First-principles data

Formula  Space group  Case  Theory  Remark  Result  observed
NaAg2CrF6  P21/c, monoclinic  -  PBE+U  -  unit-cell parameter a 5.785 angstrom; lattice parameter b 5.881 angstrom; unit-cell edge length c 10.05 angstrom; lattice angle β of the conventional cell 125.1 °  -
PdPt3O3Te  Pm, monoclinic  -  GGA-PBEsol  -  V/N 15 Å³/atom  -
NbMoO4  Cm, monoclinic  -  GGA-PBE  -  D(E) averaged from about 0.2 eV below to about 0.2 eV above EF 0.343 states/eV per atom  -
Li2TiO3  C2/c, monoclinic  (001)-plane biaxial strain: -1.6%  GGA-PBE  -  calculated E_gap 2.5 eV  -
CdGa2GeN4  I-4  -  WC  -  average electron effective mass 0.13 m0  -
24R-SiC  R3m  +2.4% biaxial strain in the (0001) plane  GGA-PBE  -  elastic strain energy 20.49 meV per atom; direction-averaged in-plane stress σip (positive for tension) 12.50 GPa  -
MgTaO3  Pm-3m  -  CHGNet 0.3.0 (machine-learned potential)  -  V/N 13 Å³/atom  -
ordered SnS0.5Se0.5  Pmn21, orthorhombic  (010)-plane biaxial strain: +1.5%  HSE  -  calculated E_gap 1.2 eV  -
ordered InAs0.5Sb0.5  P-4m2, tetragonal  -  GGA-PBE  -  volumetric mass density 5.364 g/cm3; mean nearest-neighbour (NN) spacing 2.763 angstrom; unit-cell parameter a 4.543 angstrom; unit-cell edge length c 12.79 angstrom; mean distance between the indium site and the 4 closest atoms 2.779 angstrom  -
cubic ZrN  -  (001)-plane biaxial strain: +1%  LDA  -  V/N 12 Å³/atom  unstrained ZrN (Fm-3m): volume = 11.99 Å³/atom (diffraction)
RuCo2Ni3Si3  Amm2  -  SevenNet-l3i5 (machine-learned potential)  doubtful: it relaxed to a cell whose proportions differ from the given one's by over 8%  bulk modulus B0 212 GPa  -
In2MnSnTe4  I-42m  -1.6% biaxial strain in the (001) plane  LDA  -  net magnetic moment μ 0.0 Bohr magnetons per atom  -